ScPS4 (No. 2) / r²SCAN+D3(BJ)-ATM / average volume per atom 22.0 A^3/atom
CsKCd2SPo2 (No. 8) / DFT-r2SCAN / average volume per atom 37.5 A^3/atom
ordered Rb0.75K0.25NaS (No. 107) / AM05 / average volume per atom 27.6 A^3/atom
ordered NaBeAs0.25P0.75 (No. 44) / DFT-r2SCAN / average volume per atom 17.5 A^3/atom
HgBe3S2Te2 (No. 156) / HSEsol / average volume per atom 21.1 A^3/atom
IrGe (No. 194) / DFT-r2SCAN / average volume per atom 16.2 A^3/atom [observed: IrGe (Pnma): volume = 15.37 Å³/atom (diffraction)]
cubic ZrN, +2.4% uniaxial strain along [001] / DFT-HSE06 / average volume per atom 12.1 A^3/atom [observed: unstrained ZrN (Fm-3m): volume = 11.99 Å³/atom (diffraction)]
MoWB (Cmcm) / DFT-r2SCAN / average volume per atom 12.2 A^3/atom
Pb4Sb2O (I4/mmm) / DFT-HSE06 / average volume per atom 28.3 A^3/atom
Cd2Pd3Si (R-3m) / BEEF-vdW / average volume per atom 17.3 A^3/atom
ordered CuIn0.5Ga0.5Te2 (No. 82) / PET-OMat-S (machine-learned potential) / average volume per atom 29.7 A^3/atom
La5YO9 (No. 157) / DFT-PBEsol / average volume per atom 15.5 A^3/atom
Zr2AgZn (No. 123) / AM05 / average volume per atom 18.5 A^3/atom
Sc6PtAuIn4 (No. 139) / DFT-HSE06 / average volume per atom 21.3 A^3/atom
Mg3CdTe4 (P-4m2) / PBEsol+SOC / average volume per atom 33.6 A^3/atom
B5PAsSb3 (R3m), -0.75% biaxial strain in the (10-10) plane / CHGNet 0.3.0 (machine-learned potential) / average volume per atom 15.9 A^3/atom
Rb2BaThSe4 (P2/m) / DFT-r2SCAN / average volume per atom 35.9 A^3/atom
Mn2B (No. 140), +2% biaxial strain in the (100) plane / DFT-r2SCAN / average volume per atom 8.8 A^3/atom [observed: unstrained Mn2B (I4/mcm): volume = 9.29 Å³/atom (diffraction)]
La3ZnGa2 (No. 123) / DFT-HSE06 / average volume per atom 27.0 A^3/atom
TaAu5 (No. 12) / r²SCAN+SOC / average volume per atom 17.5 A^3/atom
ZrSe (No. 186) / GFN1-xTB (tight binding) / average volume per atom 26.6 A^3/atom
ordered In0.6Ga0.2Al0.2Sb (No. 160) / DFT-PBEsol / average volume per atom 32.3 A^3/atom
Bi2ScAlO6 (R3), +1.5% biaxial strain in the (0001) plane / PET-OMAD-S (machine-learned potential) / average volume per atom 12.5 A^3/atom
CaGeF6 (No. 148) / DFT-r2SCAN / average volume per atom 14.3 A^3/atom
Nb5Co (No. 123) / DFT-r2SCAN / average volume per atom 16.7 A^3/atom
TaWN2 (No. 36) / AM05 / average volume per atom 10.3 A^3/atom
ordered In0.2Ga0.6Al0.2N (No. 160), -0.8% biaxial strain in the (0001) plane / DFT-PBEsol / average volume per atom 11.8 A^3/atom
HfSnO4 (I41/a) / PET-OMat-S (machine-learned potential) / average volume per atom 11.6 A^3/atom
LuCuO2 (R-3m), -1% biaxial strain in the (10-10) plane / DFT-r2SCAN / average volume per atom 14.3 A^3/atom
ordered Hf0.5Zr1.5Pd (No. 99), at 4 GPa / r²SCAN+SOC / average volume per atom 19.3 A^3/atom
ZrPd2O6 (P-31m) / DFT-r2SCAN / average volume per atom 11.3 A^3/atom
Zr2SSeTe2 (P3m1), -0.8% uniaxial strain along [11-20] / r²SCAN+D3(BJ) / average volume per atom 27.2 A^3/atom